DFT-PBE gives LuTaO4 [P-4m2] (at 3 GPa) a calculated band gap of 2.1 eV. DFT (LDA) gives monoclinic GeSi2N4 [No. 6] (at 4.5 GPa) a reciprocal of the direction-averaged inverse hole effective mass of 1.081 m_0. DFT-PBEsol gives monoclinic Si [No. 12] (ε_biax = +1.6% in the (001) plane) a maximum distance from Si to its first-shell neighbors of 2.427 Å and an ε_zz (z normal to the (001) plane) of -1.039 %. r²SCAN+rVV10 gives orthorhombic ZrMoTi2Si4 [No. 25] a N(E) within ~0.2 eV of E_F of 0.517 states/eV per atom. PBEsol0 predicts that trigonal Mo2Se3Te [No. 156] (ε_biax = +0.8% in the (0001) plane) has a calculated minimum direct band gap of 2.184 eV. Experiment gives Mo2Se3Te (alloy, P63/mmc) an optical gap of 1.42 eV (1 layer, photoluminescence peak). DFT-PBE gives cubic As [No. 221] an average volume per atom of 20 Å³/atom. Experimentally, As (R-3m) has a volume of 21.53 Å³/atom (diffraction). DFT-PBE gives orthorhombic Au2PbPSb [No. 38] (under uniaxial strain of +3.6% in the [010] direction, other dimensions fixed) a calculated band gap of 0.0 eV. DFT-PBE predicts that monoclinic YSc2InN4 [No. 8] (remark: doubtful) has an average electron effective mass of 0.42 m_0. DFT-PBE gives trigonal YGa2BN4 [No. 156] an average electron effective mass of 0.22 m_0. DFT (LDA) predicts that wurtzite BN has a calculated band gap of 5.0 eV. As measured, BN (phase not stated) has a band gap of 5.9 eV (298 K). GW (G0W0 from LDA) gives cubic RbCl [No. 221] (under uniaxial strain of +3.6% in the [110] direction, other dimensions fixed) a calculated band gap of 7.6 eV. Measurements on unstrained RbCl (Fm-3m) find a band gap of 8.5 eV. rev-vdW-DF2 predicts that orthorhombic ZnGeO2 [No. 62] (with the lattice vectors of SnGeO2) has an average nearest-neighbor distance ⟨d_NN⟩ of 1.944 Å and a mean distance d_avg of the 4 nearest atoms from the Zn site of 2.088 Å. rigid-ion Morse (force field) gives orthorhombic BaSr2Ti3O9 [No. 65] (remark: without LO-TO splitting) a highest Γ-point phonon frequency of 725 cm^-1. DFT-PBEsol predicts that Pb2Ge3C5 [C2] has an E_form of 0.9 eV/atom. DFT-PBE predicts that Sn3Pb3P8 [P-6] (at 1 GPa) has a N(E) within ~0.4 eV of E_F of 0.485 states/eV per atom. r²SCAN+rVV10 predicts that trigonal AlGaN2 [No. 156] has an average volume per atom of 11 Å³/atom.